According to DFT-PBE, Be2Mn in P63/mmc has a density of states within about 0.4 eV of the Fermi level of 0.665 states/eV per atom.
According to PBE+D3(BJ), NbWS2Se2 in P-6m2 (+2% biaxial strain in the (0001) plane) has a volume of 19.8 Å³/atom.
At the DFT (LDA) level, In4GaAlAs6 in P3m1 shows a volume of 25.7 Å³/atom.
As measured, unstrained TiO2 (rutile, P42/mnm) has a density of 4.24 g/cm³ (specific gravity of mineral). At the DFT-PBE level, TiO2 in P3121 (-0.75% uniaxial strain along [0001]) shows a lattice constant a of 5.770 Å, a lattice constant c of 6.272 Å, a density of 2.200 g/cm³, a mean distance to the nearest neighbour of 1.820 Å, a shortest distance from O to its first shell of neighbours of 1.820 Å and a longest distance from O to its first shell of neighbours of 1.820 Å.
In experiments on unstrained TiAg (P4/mmm), the volume is 17.17 Å³/atom (diffraction). According to EAM (force field), γ-CuTi-type TiAg (+2.25% uniaxial strain along [001]) has a volume of 17.8 Å³/atom.
At the DFT-r2SCAN level, B4NP2As in Amm2 (at 4 GPa) shows a volume of 10.5 Å³/atom.
At the HSE06@PBE level, cubic perovskite CsHgF3 (+1.2% biaxial strain in the (001) plane) shows a calculated band gap of 2.51 eV.
According to DFT-PBEsol, Ti2CrN3 in P-3m1 has a volume of 9.0 Å³/atom.
At the DFT-PBEsol level, Pb2SeTe in P3m1 shows a volume of 38.6 Å³/atom.
At the GFN1-xTB (tight binding) level, SiGe7 in P3m1 shows a volume of 24.0 Å³/atom.
At the DFT-PBEsol level, HgZn4S3Se2 in Cm (-2% biaxial strain in the (0001) plane) shows an energy relative to the unstrained cell of 7.235 meV/atom and a mean in-plane stress, positive in tension of -2.601 GPa.
According to DFT-PBEsol, Sr2ZrRuO6 in I4/m (-2% biaxial strain in the (001) plane) has a lattice constant a of 5.517 Å, a lattice constant c of 8.173 Å, a density of 6.188 g/cm³, a mean distance to the nearest neighbour of 2.089 Å, a shortest distance from O to its first shell of neighbours of 1.947 Å and a longest distance from O to its first shell of neighbours of 2.089 Å.